First-principles data

## Au₂CuSn [#12], at a pressure of 0.5 GPa
DFT (PBEsol) results
cell length a: 4.554 Å
lattice constant b: 4.575 Å
c-axis length: 6.649 Å
crystallographic density Dx: 13.81 g/cm³
average distance from each atom to its closest neighbor: 2.751 Å

## KMgH3 [Pm-3m]
r2SCAN meta-GGA results
calculated band-gap energy: 3.2 eV

## BGaP₂ [#156], under uniaxial strain of +2% in the [0001] direction
GW (G0W0@PBE) results
calculated lowest direct band-gap energy E_dir: 1.801 eV

## Br₄MoN₂Si [#38]
rev-vdW-DF2 results
me*: 1.09 m₀

## wurtzite aluminium arsenide [#186]
MACE-MPA-0 (machine-learned potential) results
elastic constant C44: 29.12 GPa

## In₂S₂Te [#109]
DFT (PBEsol) results
calculated band-gap energy: 1.6 eV

## ordered Li₂HfSi₀.₅Ge₀.₅O₅ [#115]
DFT (PBEsol) results
remark: doubtful
hole conductivity effective mass (directional harmonic mean): 0.872 m₀

## ordered CsCl₀.₅I₀.₅ [#166]
DFT (PBE) results
hole conductivity effective mass (directional harmonic mean): 1.629 m₀

## KSn3P3 [Pnma], -3.6% uniaxial strain along [010], other dimensions held
PET-MAD-S 1.6 (machine-learned potential) results
elastic strain energy: 10.94 meV/atom
applied uniaxial stress (σ > 0 for tension): -3.435 GPa

## HfZr3O8 [C2/c]
HSE06@PBE results
calculated band-gap energy: 6.1 eV

## GeHfO₆Zn₂ [#146]
SevenNet-l3i5 (machine-learned potential) results
volume per atom: 11 Å^3/atom

## HfTaV₄ [#166]
AM05 results
remark: doubtful
average DOS within approximately ±0.4 eV of the Fermi level: 1.472 states/eV per atom

## ordered InTe₀.₂₅Se₀.₃₇₅S₀.₃₇₅ [#156]
PET-MAD-S 1.6+D3(BJ) (machine-learned potential) results
elastic constant C44: 9.25 GPa

## NbO₂ (niobium(IV) oxide) [#141]
MACE-MPA-0 (machine-learned potential) results
volume per atom: 13 Å^3/atom
experiment: NbO2 (I41/a): volume 11.68 Å³/atom (diffraction)

## SiC (carborundum) [#156], +3% biaxial (101̄0) strain at constant perpendicular cell length
DFT (PBE) results
average distance from each atom to its closest neighbor: 1.916 Å
smallest first-neighbour distance of silicon: 1.915 Å
distance from silicon to the furthest atom in its first coordination sphere: 1.959 Å

## SnGeSi2O8 [Imm2]
DFT (PBEsol) results
incompressibility: 237 GPa

## AuCsSe [#63], under uniaxial strain of +1.2% in the [100] direction
MACE-MPA-0 (machine-learned potential) results
remark: doubtful: it relaxed to a cell whose proportions differ from the given one's by over 8%
volume per atom: 39 Å^3/atom
experiment: unstrained AuCsSe (Cmcm): volume 35.34 Å³/atom (diffraction)

## O₆Si₂Sn [#5], lattice parameters set to GeSi₂O₆ values
HSE03 results
calculated lowest direct band-gap energy E_dir: 5.164 eV

## Al₂N₆Sc₃Y [#8], under uniaxial strain of -0.5% in the [001] direction
DFT (PBE) results
volume per atom: 12 Å^3/atom

## AlGaN₃Sc [#44]
SevenNet-l3i5 (machine-learned potential) results
incompressibility: 215 GPa

## TiN (titanium(III) nitride), under uniaxial strain of +1.5% in the [111] direction
MEAM (force field) results
lowest zone-center optical phonon frequency (negative if imaginary): 461.5 1/cm

## CSiTi₂ [#166], biaxial ε∥ = +0.75%, (101̄0) plane
RPBE results
volume per atom: 14 Å^3/atom

## N₂TaV [#187], at a pressure of 12 GPa
SCAN results
volume per atom: 9 Å^3/atom

## BaLaO₆Ti₂ [#225]
DFT-LDA results
formation energy per atom: -3.6 eV/atom